Simulation summary

## tetragonal FeCoCsO4 (space group #82)
r2SCAN+U results
largest atomic magnetic moment: 3.54 Bohr magnetons
spontaneous magnetization: 0.00 T
energy of the lowest non-ferromagnetic order relative to the ferromagnetic state: -608 meV per magnetic atom

## tetragonal InKO2 (space group #122)
HSE06 results
calculated bandgap energy: 3.13 eV

## cubic AgLiS (space group #216)
HSE06 results
calculated lowest direct bandgap: 1.57 eV

## trigonal Cu2CaSe2 (space group #164)
r2SCANh results
calculated lowest direct bandgap: 1.85 eV
ρ: 5.51 g/cc
ΔE vs. competing phases: 12 meV per atom

## rhombohedral ordered Sr0.75Ca0.25O (space group #166)
r2SCAN+rVV10 results
magnetic moment: 0.00 μB/atom

## monoclinic MnCrAs2 (space group #11)
PBE results
ρ: 7.11 g/cc
ΔE vs. competing phases: 15 meV per atom
cohesive energy of the solid: 3.70 eV per atom
N(E_F): 0.79 per eV per atom

## Rh2As (space group Pnma), compare: structure
LDA results
volume V calculated within the local density approximation (LDA): 13.74 Å3/atom
LDA-calculated formation enthalpy ΔH_f at 0 K: -0.391 eV per atom

## hexagonal NiZrSi (space group #189)
r2SCAN results
ρ: 6.62 g/cc
ΔE vs. competing phases: 83 meV per atom
cohesive energy of the solid: 5.86 eV per atom
N(E_F): 0.53 per eV per atom

## molysite (iron trichloride) (space group #148)
r2SCAN results
V/N: 24.4 Å3/atom
measured: volume 23.12 Å³/atom (diffraction)

## tetragonal lead manganite (PbMnO3) (space group #99)
r2SCANh results
magnetic moment: 0.60 μB/atom

## monoclinic PtCs4CN2 (space group #12)
r2SCAN results
V/N: 34.4 Å3/atom

## orthorhombic CoLuB4 (space group #65)
r2SCAN results
magnetic moment: 0.00 μB/atom

## hexagonal Ga3ZnMg2 (space group #194)
LDA results
ρ: 5.24 g/cc
N(E_F): 0.35 per eV per atom

## wurtzite lithium bromide
r2SCAN+D4 results
V/N: 24.7 Å3/atom
measured: LiBr (Fm-3m): volume 20.81 Å³/atom (diffraction)

## orthorhombic Ca3SiH2 (space group #62)
r2SCAN results
E_form: -0.59 eV per atom

## CaIn2P2 (space group P63/mmc)
r2SCAN+rVV10 results
ρ: 4.49 g/cc
ΔE vs. competing phases: -67 meV per atom
cohesive energy of the solid: 3.69 eV per atom

## triclinic V3As4O15 (space group #1)
r2SCAN+U results
E_form: -1.77 eV per atom

## GdNi (space group Pm-3m)
r2SCAN results
remark: the magnetic order is undecided
largest atomic magnetic moment: 7.09 Bohr magnetons
spontaneous magnetization: 0.00 T
magnitude of the spin polarisation P at the Fermi energy: 0.0 %
energy of the lowest non-ferromagnetic order relative to the ferromagnetic state: -3 meV per magnetic atom
measured: GdNi (Cmcm): saturation moment per atom 3.7 μB (bulk magnetization)

## alpha-sodium metathioantimonite
HSE06 results
calculated lowest direct bandgap: 1.45 eV
measured: NaSbS2 (alloy, Fm-3m): smallest direct gap 2.0 eV (film, optical absorption)

## orthorhombic RbCsTe (space group #62)
r2SCAN results
V/N: 49.6 Å3/atom

## tetragonal CoCsF4 (space group #129)
r2SCAN+U results
V/N: 16.2 Å3/atom
measured: CoCsF4 (I-4c2): volume 16.69 Å³/atom (diffraction)

## orthorhombic Ru3Co4Sc12 (space group #71)
r2SCAN results
largest atomic magnetic moment: 1.14 Bohr magnetons
spontaneous magnetization: 0.01 T
magnitude of the spin polarisation P at the Fermi energy: 17 %
energy of the lowest non-ferromagnetic order relative to the ferromagnetic state: 5 meV per magnetic atom

## monoclinic NbCu2PN4 (space group #7)
HSE06 results
calculated lowest direct bandgap: 2.32 eV

## monoclinic PtPbO4 (space group #11)
HSE06 results
calculated bandgap energy: 1.82 eV

## monoclinic BiTe2 (space group #12)
r2SCAN+rVV10 results
V/N: 36.9 Å3/atom

## LuBr3 (space group R-3)
HSE06+D3 results
V/N: 31.8 Å3/atom

## tetragonal Al4Pt2Li (space group #123)
PBE results
E_form: -0.86 eV per atom

## PbThCl8 (space group Cm)
r2SCAN+rVV10 results
ρ: 3.48 g/cc
ΔE vs. competing phases: 127 meV per atom
cohesive energy of the solid: 3.64 eV per atom

## monoclinic La2BaCl8 (space group #12)
r2SCAN results
magnetic moment: 0.00 μB/atom

## monoclinic WCrSr2O6 (space group #14)
r2SCAN+U results
V/N: 12.1 Å3/atom

## hexagonal Al3CaBa2Si3 (space group #189)
r2SCAN results
E_form: -0.43 eV per atom

## ScAsO3 (space group R3m)
HSE06 results
calculated lowest direct bandgap: 5.78 eV